Simulation summary

crystal & space group & method & remark & heat of formation [eV atom⁻¹] & lab value \\
\hline
CsIrS2 & P63/mmc & PET-OMAD-S (machine-learned potential) & - & -0.75 & - \\
BaHgSbH & P4/nmm, tetragonal & hybrid DFT (HSE06) & - & -0.57 & - \\
ordered Hg$_{0.375}$Zn$_{0.625}$S$_{0.625}$Se$_{0.375}$ & P3m1, trigonal & r²SCAN+rVV10 & - & -0.65 & - \\
NiZn$_4$Cu$_2$ & I4/mmm, tetragonal & vdW-DF-cx & doubtful: it includes the strain energy of another functional's geometry & -0.03 & - \\
BaSnS3 & R-3c & PET-OMat-S (machine-learned potential) & - & -1.01 & - \\
Ti$_2$Nb$_2$N$_3$ & C2/m, monoclinic & MACE-MPA-0 (machine-learned potential) & - & -1.34 & - \\
HfPdAgAl & F$\bar{4}$3m, cubic & SevenNet-0 (machine-learned potential) & - & -0.51 & - \\
YCuS$_2$ & P3m1, trigonal & hybrid DFT (HSE06) & - & -1.61 & - \\
Mg2ZrTi3O10 & Cm & DFT (PBEsol) & - & -3.11 & - \\
Nb$_2$RuNiSn$_2$ & I$\bar{4}$2d, tetragonal & DFT (r2SCAN) & - & -0.35 & - \\
Pt$_2$AuIn & P4/mmm, tetragonal & PET-OMat-S (machine-learned potential) & - & -0.32 & - \\
Zr$_2$Pt$_3$In$_2$ & R$\bar{3}$m, rhombohedral & SevenNet-l3i5 (machine-learned potential) & - & -0.80 & - \\
NaAgSe & Cmme, orthorhombic & TM & doubtful: it relaxed to a cell whose proportions differ from the given one's by over 8% & -0.47 & - \\
LaHf$_3$ & P$\bar{6}$m2, hexagonal & DFT (PBEsol) & - & 0.12 & - \\
BaTaNbF$_6$ & P312, trigonal & MS2 & doubtful: it includes the strain energy of another functional's geometry & -2.62 & - \\
Li2MgZnBi2 & P-4m2 & BLYP & - & -0.38 & - \\
InAlBAs3 & P3m1 & RPA@r²SCAN & - & -0.09 & - \\
Ba$_2$Ca$_2$O$_2$SeTe & P3m1, trigonal & r²SCAN+D3(BJ) & - & -2.45 & - \\
tricalcium divanadate & C2/m, monoclinic & DFT (r2SCAN) & - & -3.08 & Ca3V2O8 (R3c): formation enthalpy -3780 kJ/mol (298 K, thermochemical tables) \\
RuPtTi$_{2}$Si$_{2}$ & Pmn2$_{1}$ & DFT (PBEsol) & - & -0.97 & - \\
ordered Ti$_3$Mo$_{0.5}$W$_{0.5}$Ge$_2$ & C2/m, monoclinic & r²SCAN+SOC & doubtful: it includes the strain energy of another functional's geometry & -0.50 & - \\
Mo2RuNi & Pmmm & revTPSS & - & 0.03 & - \\
BaSrPBr & R3m, rhombohedral & hybrid DFT (HSE06) & - & -1.73 & - \\
ordered ZnS$_{0.2}$Se$_{0.4}$Te$_{0.4}$ & I4mm, tetragonal & vdW-DF-C09 & - & -0.34 & - \\